ScNbO4 (F-43m) (on the lattice of AlNbO4) was studied in HSE06, where its calculated smallest direct gap equals 6.606 eV. In the lab, unstrained ScNbO4 (monoclinic wolframite-type, P2/c) shows a band gap of 4.8 eV (powder, UV-vis diffuse reflectance).
Within DD-RSH-CAM, orthorhombic N2 O1 Ta1 Y1 (Pmc2_1) is found to have a calculated smallest direct gap of 3.277 eV. In experiments on N2 O1 Ta1 Y1 (alloy, Pnma), the band gap is 2.1 eV (diffuse reflectance).
monoclinic ordered Mg0.5Cd0.5S0.25Te0.75 (Cm) (-3.6% biaxial strain in the (001) plane, other dimensions held) was studied in optB88-vdW, where its calculated smallest direct gap equals 1.259 eV.
Within HSE06, trigonal ordered InP0.875As0.125 (P3m1) is found to have a calculated smallest direct gap of 1.161 eV.
tetragonal ordered In0.5Ga0.25Al0.25As (I-42m) was studied in TASK, where its calculated smallest direct gap equals 1.432 eV.
monoclinic As2 Ba1 O8 Zr1 (C2/m) was studied in HSE06, where its calculated smallest direct gap equals 5.743 eV.
Sr3GeO5 (P-43m) was studied in HSE06, where its calculated smallest direct gap equals 3.857 eV.
orthorhombic magnesium tantalum nitride Mg2TaN3 (Cmc2_1) was studied in HSE06, where its calculated smallest direct gap equals 4.333 eV.
Within LDA, Mg3ZnO4 (R-3m) (-1.5% uniaxial strain along [0001], other dimensions held) is found to have a calculated smallest direct gap of 3.606 eV.
tetragonal B2 N1 P1 (P-4m2) (-1.5% biaxial strain in the (110) plane) was studied in HSE06, where its calculated smallest direct gap equals 2.097 eV.
tetradymite (Bi2Te2S) (-3% uniaxial strain along [11-20]) was studied in r2SCAN+rVV10+SOC, where its calculated smallest direct gap equals 0.273 eV. Measurements on unstrained Bi2Te2S (R-3m) find a band gap of 0.22 eV (polycrystal, from the Seebeck coefficient against temperature).
orthorhombic ordered Si0.5Ge0.5 (Pmma) was studied in GW (G0W0 from HSE06), where its calculated smallest direct gap equals 1.333 eV.